Calculated properties

Ba2YTaO6 [Fm-3m] by HSE06, corrected for spin-orbit coupling → calculated energy band gap 4.9 eV [experiment: band gap = 4.6 eV (powder, diffuse reflectance)]